Task: estimate the HSE06 result for chalcopyrite InCuSe2 in I-42d, no. 122.
Answer: theoretical bandgap 0.8 eV
When InCuSe2 (I-42d) is measured, the band gap is 1.04 eV (chalcopyrite).

Q: What does r²SCAN give for Cu2Ba4O7 in C2/m, no. 12?
A: The theoretical bandgap is 0.0 eV.

Task: estimate the HSE06 result for wurtzite GaP.
Answer: theoretical bandgap 2.2 eV
Experimentally, GaP (P63mc) has a band gap of 2.19 eV (nanostructure, film, 10 K, photoluminescence excitation).

Task: estimate the HSE06 result for beta-SO3 in P2_1/c, no. 14.
Answer: theoretical bandgap 7.5 eV

Task: estimate the HSE06 result for Cd3I2 in P-3m1, no. 164.
Answer: theoretical bandgap 1.0 eV

Task: estimate the r²SCAN result for MgNaF3 in Cmcm, no. 63.
Answer: theoretical bandgap 7.9 eV

Q: What does r2SCAN+rVV10 give for NbTaTi2 in Immm, no. 71?
A: The theoretical bandgap is 0.0 eV.

Q: What does an optimally tuned hybrid with spin-orbit coupling give for Y2CF2 in P-3m1, no. 164?
A: The theoretical bandgap is 2.1 eV.

Q: What does HSE06 give for PdAs2O6 in P-31m?
A: The theoretical bandgap is 3.5 eV.

Task: estimate the PBE result for Nb3S4 in P6_3/m, no. 176.
Answer: theoretical bandgap 0.0 eV
When it is measured, the band gap is 0 eV (a metal, no gap).

Task: estimate the HSE06 result for Mg2ThN2 in P-3m1.
Answer: theoretical bandgap 0.0 eV

Task: estimate the HSE06 result for AuGaO2 in P63/mmc.
Answer: theoretical bandgap 1.1 eV